CsCl-type MgPd (Pm-3m)
functional: r²SCAN
volume per atom: 16 A^3/atom
measured: volume = 15.19 Å³/atom (diffraction)

WC-type VN
functional: RPBE+SOC
volume per atom: 9 A^3/atom
measured: VN (Fm-3m): volume = 8.82 Å³/atom (293 K, diffraction)

wurtzite CdTe (P6_3mc)
functional: PET-OMat-S (machine-learned potential)
volume per atom: 36 A^3/atom
measured: CdTe (F-43m): volume = 34.01 Å³/atom (diffraction)

scheelite-type SrMoO4 (I4_1/a)
functional: PBEsol
elastic constant C33: 104.3 GPa
elastic constant C44: 33.73 GPa
Poisson's ratio from the Hill-averaged bulk and shear moduli: 0.298
polycrystalline P-wave velocity: 4.957 km s⁻¹
polycrystalline transverse sound velocity: 2.660 km s⁻¹
Debye temperature (elastic): 363.4 K
measured: C33 = 104.19 GPa (single crystal), C44 = 34.9 GPa (tetragonal, single crystal, 298 K), Poisson's ratio = 0.3, longitudinal speed of sound = 5.079 km/s (Hill average from single-crystal elastic constants, ultrasonic pulse), transverse speed of sound = 2.83 km/s (298 K, Hill average from single-crystal elastic constants, ultrasonic pulse), Debye temperature = 373 K (calorimetric, relaxation calorimetry)

tetragonal IrAl2 (P4/mmm)
functional: PBEsol
volume per atom: 17 A^3/atom

MoTaNbC3 (I4mm)
functional: PBEsol
K_0: 337 GPa

cubic AuCuAl (F-43m)
functional: PBEsol
elastic constant C44: 1.22 GPa
direction-averaged Drude plasma frequency: 9.016 eV
directionally averaged resistivity–mean free path product: 7.196 10⁻¹⁶ Ω m²
Poisson's ratio from the Hill-averaged bulk and shear moduli: 0.489

rhombohedral B2PSb (R3m), (0001) plane strained biaxially by +3%
functional: MACE-MPA-0+D3(BJ) (machine-learned potential)
min. optical phonon freq. at Γ (imag. as negative): 127.7 cm⁻¹